ordered Cd0.5Hg0.5Se (R3m, no. 160)
functional: DFT (r2SCAN)
cell volume per atom: 29 Å^3/atom

VAlAs2I2 (Cm, no. 8), -1.5% uniaxial strain along [010]
functional: PBE+D3(BJ)
net magnetic moment μ: 0.1 Bohr magnetons per atom

B1 LaN, +1.5% shear strain between [110] and [001]
functional: DFT (LDA)
strain energy: 0.941 meV/atom
stress in shear: 1.118 GPa

GaAl6As6Bi (R3m)
functional: MACE-MPA-0 (machine-learned potential)
bulk modulus K: 71 GPa

SnGe2SiO8 (Cmm2, no. 35)
functional: DFT (PBEsol)
cell volume per atom: 10 Å^3/atom

zinc-blende BeS (F-43m, no. 216)
functional: PET-OMAD-S (machine-learned potential)
formation energy per atom: -1.1 eV/atom
observed: formation enthalpy -233.9 kJ/mol, or -1.212 eV/atom (298 K)

ZnMg2O3 (P-3m1, no. 164), -1% uniaxial strain along [0001]
functional: SevenNet-0 (machine-learned potential)
cell volume per atom: 10 Å^3/atom

Sr2Ni7Cd3O14 (C2/m)
functional: DFT (r2SCAN)
maximum atom-resolved spin moment: 0.940 μB

InAgSTe (R3m, no. 160)
functional: DFT (PBEsol)
theoretical band gap: 0.0 eV

Cu2O (Pn-3m), +4.5% shear strain between [001] and [110]
functional: DFT (PBE)
⟨dNN⟩: 1.865 Å
smallest first-neighbour distance of oxygen: 1.863 Å
longest center-to-vertex distance in the O coordination polyhedron: 1.870 Å

PtCoSi2 (Pmn21)
functional: PET-OMat-S (machine-learned potential)
wavenumber of the lowest-lying optical phonon at the Brillouin zone centre (negative if imaginary): 83.29 1/cm

KMgScN2 (P-4m2), +0.8% uniaxial strain along [001]
functional: PET-OMAD-S+D3(BJ) (machine-learned potential)
wavenumber of the lowest-lying optical phonon at the Brillouin zone centre (negative if imaginary): 51.18 1/cm

Cu2SnS3 (Cc), -1% biaxial strain in the (001) plane
functional: PBEsol0
theoretical band gap: 1.1 eV

CdLi2SiO4 (C222_1, no. 20), +1.5% uniaxial strain along [001]
functional: SCAN
theoretical lowest direct bandgap: 3.332 eV

Ti2CN (R-3m), +1.2% uniaxial strain along [1-100]
functional: PET-OMat-S (machine-learned potential)
strain energy: 1.831 meV/atom
axial stress under uniaxial loading (tensile positive): 4.949 GPa

Nb2TaN3 (Pmn2_1, no. 31), -0.8% biaxial strain in the (001) plane
functional: DFT (r2SCAN)
electronic density of states near the Fermi level (within about 0.4 eV): 0.081 states/eV per atom
strain energy: 3.690 meV/atom
average of the two in-plane principal stresses (tension taken as positive): -6.367 GPa

ZrPt3Si3Ge (Pm)
functional: DFT (PBEsol)
electronic density of states near the Fermi level (within about 0.2 eV): 0.446 states/eV per atom

In4Cl3Br (P4/mmm), at 4.5 GPa
functional: DFT (PBEsol)
theoretical band gap: 0.3 eV

ordered InP0.375As0.625 (Pm, no. 6), Pm order with 50% unlike pairs
functional: DFT (PBEsol)
formation energy per atom: -0.2 eV/atom

GaIn2P2As (P3m1, no. 156)
functional: DFT (PBEsol)
cell volume per atom: 24 Å^3/atom

TiHfPb2O6 (Fm-3m, no. 225)
functional: DFT (PBEsol)
lattice constant a: 8.022 Å
mass density: 9.479 g/cm3
⟨dNN⟩: 2.141 Å

hexagonal perovskite NiRbCl3
functional: DFT (PBE)
remark: doubtful
me*: 3.67 m₀

Pd4LaCaGe4 (C2/m, no. 12), +3% uniaxial strain along [010]
functional: PET-OMat-S (machine-learned potential)
cell volume per atom: 20 Å^3/atom

C40 WSi2
functional: DFT (PBEsol)
cell volume per atom: 13 Å^3/atom
observed: WSi2 (I4/mmm): volume 13.48 Å³/atom (diffraction)